| compound | symmetry | case | method | result | measured |
|---|---|---|---|---|---|
| Sr2MgO2Cl2 | I4/mmm | - | HSE06 | calculated least direct gap 5.65 eV | - |
| SrCdClF3 | P4/nmm, tetragonal | - | r²SCAN | density 5.00 g/cm³; energy above competing phases 61 meV/atom; cohesive energy 4.16 eV/atom | - |
| recoiling mercury atom in −1.72%-strained GaP | - | - | PBEsol | energy of the Frenkel pair 4.86 eV; pair's relaxation volume -6.48 Å³ | - |
| contact with 3 atomic layers of ZnSe sandwiched between Ca and InP(110) | - | - | PBE | electron barrier 0.210 eV; log10 of the density of mid-gap states 12.51 per eV and cm²; work of separation 0.695 J/m² | - |
| LaOs2B2 | Fddd | (111) surface | RPBE | adsorption energy of whole N2 in RPBE -1.05 eV | - |
| K2Sr2Ta3O10 | I4/mmm, tetragonal | - | r²SCAN | magnetic moment 0.0 μB per atom | - |
| HfN/2.2 nm HfO2/0.7 nm SiO2 gate stack whose O layer contains 2 C and 1 N | - | - | PBEsol | work of separation 8.81 J/m² | - |
| K2Yb5Si12 | P-4m2, tetragonal | - | r2SCAN+rVV10 | magnetic moment 0.0 μB per atom | - |
| ordered Ga0.25Al0.75Sb | P-43m, cubic | - | r2SCAN+D4 | formation energy -0.2 eV per atom | - |
| BaPt2 | P6/mmm | (11-20) surface | r2SCAN+rVV10 | work function 3.5 eV | - |
| Pb2BiTe4 | R-3m, rhombohedral | - | r²SCAN | density 7.55 g/cm³; energy above competing phases 76 meV/atom; cohesive energy 2.74 eV/atom; states at Fermi level 0.53 per eV per atom | - |
| PbThF8 | P21212 | - | r2SCAN+rVV10 | formation energy -3.3 eV per atom | - |
| Tm2AlSi2 | Immm | (011) surface | r²SCAN | surface energy 1.3 J/m² | - |
| scheelite-type PbWO4 | I41/a | - | DD-r2SCANH with spin-orbit coupling | calculated band gap 4.9 eV | optical gap = 3.8 eV (Urbach fit of room-temperature absorption edge) |
| CaY2O4 | Fd-3m, cubic | - | r²SCAN | density 4.23 g/cm³; energy above competing phases 57 meV/atom; cohesive energy 6.73 eV/atom | - |
| InTaN2 | R-3m, rhombohedral | - | r²SCAN | formation energy -0.8 eV per atom | - |